1. tetragonal Ti2Pt2SiGe (space group P-4m2), 1/1 SL: LDA (remark: doubtful) average high-frequency dielectric constant 18.67, orientationally averaged refractive index in the long-wavelength limit 4.321
2. monoclinic PtPdSiGe (space group Pc), 2/2 SL: PET-OMAD-S (machine-learned potential) formation enthalpy -0.60 eV per atom
3. gallium(II) selenide (GaSe), 2D sheet, bilayer, 180° twist, Se on top of Se: HSE06 E_vac − E_VBM 6.11 eV
4. tetragonal Hf2SiGeO8 (space group I-4): PBEsol theoretical E_gap 4.51 eV
5. tetragonal HfZrSnSiO8 (space group I-4m2), 1/1 SL: MACE-MPA-0 (machine-learned potential) elastic tensor component C44 38.90 GPa, frequency of the highest optical mode at Γ in the computed cell 910.2 cm^-1, Poisson's ratio ν_H in the Hill approximation 0.361, longitudinal wave velocity of the polycrystalline aggregate 6.744 km/s, transverse elastic wave velocity in the polycrystal 3.147 km/s, Θ_D (elastic) 455.2 K
6. monoclinic Be4IBr6Cl (space group Pm), 1/1 SL: r2SCAN+D3(BJ) (remark: doubtful) directionally averaged hole effective mass (harmonic mean) 3.631 mₑ
7. stannite-type copper manganese tin selenide: PBE net magnetic moment μ 0.60 μB per atom
8. MgZnSe2 (space group Pca21), 2 + 2 superlattice: BLYP+D3 average volume per atom 24.8 Å3/atom
9. tetragonal MoWGe2Si2 (space group P4mm), 1/1 SL: r2SCAN+rVV10 (remark: doubtful: it includes the strain energy of another functional's geometry) formation enthalpy -0.19 eV per atom
10. molybdenum ditelluride (MoTe2), 2D sheet: rev-vdW-DF2 conduction band minimum below the vacuum level 3.97 eV
11. A15 Ta3Sb: PBEsol+SOC theoretical E_gap 0.00 eV; vs measured: band gap 0 eV (a metal, no gap)
12. tungsten diselenide (WSe2), 2D sheet: r²SCAN conduction band minimum below the vacuum level 3.55 eV